Crystal; Symmetry; Method; Result; experimental value
Ga₃AlSbAs₃; P3m1, #156; r2SCANh; theoretical minimum direct energy gap 0.448 eV; -
C15 ZrCo2; Fd-3m; PBEsol; bulk modulus 207 GPa; bulk modulus 153 GPa
VNb₂C₂; Immm, #71; PBEsol; θD from elastic constants 622.9 K; -
cubic WC; -; r2SCAN-L; volume 10.5 Å³ per atom; WC (P-6m2): volume 10.32 Å³/atom (diffraction)